DFT results

According to HISS, R-niobium pentoxide (C2/m) (uniaxially strained by -1% along [001]) has a mean atomic volume of 13.6 Å³ per atom. Measurements on unstrained Nb2O5 (C2/m) find a volume of 14.64 Å³/atom (diffraction). At the DFT-PBEsol level, Cs₂HfCl₂I₄ (C2/m) (remark: doubtful) shows a hole effective mass (harmonic mean over directions) of 1.298 mₑ. At the DFT-r2SCAN level, ordered MgS₀.₅Te₀.₅ (I4̄2d) (remark: without LO-TO splitting) shows a highest-frequency Γ mode without LO–TO splitting of 330 cm⁻¹. According to rev-vdW-DF2, Co₃Ag₂Cu (C2/m) has a D(E) averaged from about 0.2 eV below to about 0.2 eV above EF of 0.869 states/eV per atom, a spin polarization around the Fermi energy of -62.40 % and a highest spin moment of any atom of 1.635 Bohr magnetons. According to DFT-PBEsol, Ti₂NbSn (P4/mmm) has a D(E) averaged from about 0.2 eV below to about 0.2 eV above EF of 0.738 states/eV per atom, an average Fermi velocity of 3.544 10⁵ m/s, a GH of 60.34 GPa, an E_Hill of 157.1 GPa, an elastic modulus C11 of 188.0 GPa and an elastic modulus C12 of 115.2 GPa. At the TM level, ordered Ti₀.₅Zr₀.₅TaSi (I4mm) shows a calculated energy band gap of 0.00 eV. According to DFT-r2SCAN, MgAg₂SnSe₄ (I4̄) (remark: doubtful) has a lattice thermal conductivity κ⊥ (normal to c) at 300 K of 0.697 W/(m K). At the DFT-r2SCAN level, RhNiCu (P3m1) (remark: without LO-TO splitting) shows a highest-frequency Γ mode without LO–TO splitting of 269 cm⁻¹. At the optB86b-vdW level, MgHf2C (R3m) shows a D(E) averaged from about 0.2 eV below to about 0.2 eV above EF of 0.641 states/eV per atom and an average Fermi velocity of 3.328 10⁵ m/s. According to r²SCAN+D4, MgTe (R-3m) (-2% uniaxial strain along [11-20]) has a strain energy Es of 1.586 meV/atom and a uniaxial normal stress (compression negative) of -0.764 GPa. According to PET-OMAD-S (machine-learned potential), Au₃BiSe₄ (C2/m) (at the lattice parameters of Ag₃BiSe₄) (remark: without LO-TO splitting) has a highest-frequency Γ mode without LO–TO splitting of 211 cm⁻¹. According to DFT-PBEsol, ordered CaCuAs₀.₅Sb₀.₅ (P6̄m2) (+2.4% (101̄0) biaxial strain) has a lowest optical phonon frequency at Γ (imaginary shown as negative) of 57.95 cm⁻¹. At the MACE-MPA-0 (machine-learned potential) level, CuPtAl2 (Cmmm) shows a bulk modulus B0 of 173 GPa. At the HSE06+D3 level, RhBr3 (C2/m) (at 1 GPa) shows a calculated energy band gap of 2.56 eV. At the DFT-r2SCAN level, CuBiZrS₄ (Imma) shows a lowest optical phonon frequency at Γ (imaginary shown as negative) of 40.41 cm⁻¹. According to r²SCAN+SOC, Ta₄Nb₄MnFe (Cmmm) (uniaxially strained by +0.8% along [010]) has a mean atomic volume of 16.4 Å³ per atom. At the vdW-DF3-opt2 level, LaSeBr (P4/nmm) shows a ΔEf of -2.11 eV per atom. At the PET-OMat-S (machine-learned potential) level, Ba₃PtAu₂Sb₃ (R32) shows a mean atomic volume of 31.5 Å³ per atom. At the DFT-HSE06 level, Ba₂CaO₃ (Immm) shows a mean atomic volume of 18.6 Å³ per atom. At the DFT-HSE06 level, Pd₂AgZn (P4/mmm) shows a bulk modulus B0 of 130 GPa. At the DFT-r2SCAN level, LaIrGe (P4/nmm) shows a mass per unit volume of 10.05 g/cc, a mean distance to the closest neighbouring atom of 2.733 Å, an a-axis length of 4.201 Å, a c of 7.558 Å and an average distance from the Ir site to its 4 nearest neighbors of 2.546 Å. According to DFT-r2SCAN, NiPd2Cu3P6 (R-3) has a D(E) averaged from about 0.4 eV below to about 0.4 eV above EF of 0.374 states/eV per atom, a frequency of the highest optical mode at Γ in the computed cell of 334.4 cm⁻¹ and a mixing energy relative to NiCuP₂ and PdCuP₂ in the P3̄m1 structure of 18.04 meV/atom. According to PET-OMAD-S (machine-learned potential), In₄BiSb₂Se (I4̄2m) (+2% (100) biaxial strain) (remark: without LO-TO splitting) has a highest-frequency Γ mode without LO–TO splitting of 171 cm⁻¹. At the r²SCAN+rVV10 level, ottemannite tin sesquisulfide (-1% (001) biaxial strain) shows a mean atomic volume of 23.5 Å³ per atom. In the lab, unstrained Sn2S3 (Pnma) shows a volume of 23.34 Å³/atom (diffraction).